Simulation summary

rVV10 predicts that SnGeSSe (space group Pm) has a calculated band gap of 0.65 eV.
PBE+D3(BJ) gives Hf3ZrSe4Te4 (space group Cm) an energy of formation of -1.08 eV/atom.
DFT-PBEsol gives a V_{In}⁰ center in NiIn₂ (space group Fm3̄m) (24-atom cell, Ni-rich) a defect formation energy of 1.83 eV.
DFT (LDA) predicts that a nanosheet of In₂SeS (space group P3̄m1) (2 layers) has an electron affinity of 4.69 eV.
HSE06@PBE gives Cd₃F₂Br₄ (space group I4/mmm) a calculated smallest direct gap of 2.993 eV.
spline MEAM (force field) predicts that bcc Mo(311) (4.7 Å film) has a surface energy of 3.08 J/m2. In experiments on Mo (bcc, Im-3m), the mean surface energy is 2.2 J/m².
DFT-PBEsol predicts that the (110) surface of HfSnO4 (space group I41md) (4.8 Å film) has an ionization energy of 7.80 eV.
DFT-HSE06 predicts that SnGeBi₄S₈ (space group C2/m) has a calculated smallest direct gap of 1.092 eV.
EAM (force field) gives Cu₃Al(010) (space group P2₁/m) (6.7 Å film) a surface energy of 1.50 J/m2.
DFT (LDA) predicts that a nanosheet of 3R-MoS₂ (1 layer) has an ionization energy of 6.15 eV. In experiments on MoS2 (2H monolayer, P63/mmc), the ionisation energy is 6.02 eV (monolayer, UPS).
DFT-PBE gives a V_{Te}⁰ center (next to 3 Sb and 3 Te) in GeSb₂Te₄ (space group R3̄m) (28-atom cell, from the pure elements) a defect formation energy of 0.65 eV.
PET-MAD-S 1.6 (machine-learned potential) predicts that Al₆Sb₂PAs₃ (space group P31m) has a longitudinal speed of sound in a polycrystal of 5.474 km/s, a transverse speed of sound in a polycrystal of 3.114 km/s and an elastic Debye temperature of 354.5 K.
vdW-DF2 predicts that Mn₂SSe(112̄0) (space group P3m1) (4.0 Å film) (remark: not the ground state) has a largest spin moment on one atom of 4.693 μB.
DFT-r2SCAN predicts that a N_{O} center in α-quartz SiO₂ (space group P3₂21) (1 in 18) has a net spin moment of the cell of 1 μB and a largest spin moment on one atom of 0.545 μB.
DFT (LDA) gives WTiNbVO₈ (space group Pm) (remark: doubtful: it includes the strain energy of another functional's geometry) an energy of mixing from WTiV2O8 and WTiNb2O8 in the Pm structure of 4.255 meV/atom.
DFT-HSE06 gives a nanosheet of Ge₄H (with F for the outermost H) a calculated smallest direct gap of 0.842 eV.